Simulation summary

Task: estimate the DFT (PBEsol) result for the (11-20) surface of SrZrBi2 (space group R-3m) (4.3 Å film).
Answer: electron affinity 3.5 eV

Task: estimate the DFT (r2SCAN) result for Zn$_{2}$Li$_{2}$PAs(11$\bar{2}$0) (space group R3m, no. 160) (6.2 Å film).
Answer: electron affinity 3.4 eV

Task: estimate the DFT (PBEsol) result for cadmium germanium nitride(11$\bar{2}$0) (space group P3m1, no. 156) (8.2 Å film).
Answer: electron affinity 5.0 eV

Q: What does DFT-LDA give for an ultrathin sheet of WSSe (space group R3m, no. 160) (1 layer) (remark: doubtful)?
A: The electron affinity is 3.9 eV.

Task: estimate the DFT (r2SCAN) result for Cd4SSeTe2(11-20) surface (space group #160) (8.8 Å thick film).
Answer: electron affinity 4.0 eV

Q: What does DFT (PBEsol) give for a sheet of SnGeTe2 (remark: doubtful)?
A: The electron affinity is 3.3 eV.

Q: What does rev-vdW-DF2 give for an ultrathin sheet of α-tin(II) selenide (1 layer)?
A: The electron affinity is 3.5 eV.
Experimentally, SnSe (orthorhombic (GeS-type, Pnma)) has an electron affinity of 4.03 eV ((100) face, photoemission plus optical absorption).

Task: estimate the AM05 result for a (1 0 1)-oriented surface of rutile (titania) (7.4 Å film).
Answer: electron affinity 4.4 eV
In experiments on TiO2 (rutile, P42/mnm), the electron affinity is 4 eV (single crystal, vacuum-reduced n-type, derived using Au work function 4.9 eV, Au Schottky barrier height).

Task: estimate the PBE+D3(BJ) result for an ultrathin sheet of CuAuO$_{4}$F$_{2}$ (space group C2, no. 5) (2 layers).
Answer: electron affinity 6.0 eV

Q: What does DFT (r2SCAN) give for zirconium titanate(1 0 0) (space group Pmn2$_{1}$, no. 31) (5.8 Å film)?
A: The electron affinity is 3.2 eV.

Q: What does PBE+D3 give for a sheet of BN?
A: The electron affinity is 1.2 eV.

Q: What does r2SCAN+D3(BJ)-ATM give for an ultrathin sheet of arsenic(III) telluride (space group C2/m, no. 12) (1 layer)?
A: The electron affinity is 4.0 eV.

Q: What does rev-vdW-DF2 give for an ultrathin sheet of CrAsBr (space group P3m1, no. 156) (2 layers) (remark: doubtful)?
A: The electron affinity is 5.1 eV.

Q: What does HSE06@PBE give for the (001) surface of α-cristobalite SiO2 (space group P41212) (5.1 Å film)?
A: The electron affinity is 3.7 eV.
When SiO2 (phase not stated) is measured, the electron affinity is 0.9 eV.

Q: What does DFT (PBE) give for a neutral S-on-Sn antisite (next to 2 S and 4 Se) in a sheet of SnSSe (36-atom cell)?
A: The electron affinity is 5.3 eV.

Q: What does DFT (PBE) give for Ga$_{4}$CdAs$_{4}$Se(11$\bar{2}$0) (space group R3m, no. 160) (4.1 Å film)?
A: The electron affinity is 3.7 eV.

Task: estimate the DFT (PBE) result for an ultrathin sheet of indium monotelluride.
Answer: electron affinity 3.7 eV

Task: estimate the rev-vdW-DF2 result for an ultrathin sheet of MoW$_{2}$S$_{4}$Se$_{2}$ (space group Cm, no. 8) (1 layer) (remark: doubtful).
Answer: electron affinity 4.0 eV

Task: estimate the DFT-LDA result for an ultrathin sheet of gallium(II) sulfide (space group R$\bar{3}$m, no. 166) (2 layers).
Answer: electron affinity 4.1 eV

Task: estimate the DFT (r2SCAN) result for SnSi$_{2}$Ge$_{3}$(11$\bar{2}$0) (space group P3m1, no. 156) (6.2 Å film, hydrogen-capped).
Answer: electron affinity 3.2 eV

Q: What does SCAN give for a sheet of GaTeCl (space group Pnnm) (1 layer)?
A: The electron affinity is 4.2 eV.

Task: estimate the rev-vdW-DF2 result for an ultrathin sheet of BiSbSeTe$_{2}$ (space group P2/m, no. 10) (1 layer).
Answer: electron affinity 4.6 eV

Q: What does DFT-LDA give for an ultrathin sheet of W$_{5}$S$_{6}$Se$_{4}$ (space group Cm, no. 8) (2 layers) (remark: doubtful)?
A: The electron affinity is 4.2 eV.

Task: estimate the PBE+D3(BJ) result for an ultrathin sheet of InSb$_{3}$Se$_{3}$Te$_{3}$ (space group Cm, no. 8) (1 layer) (remark: doubtful).
Answer: electron affinity 4.8 eV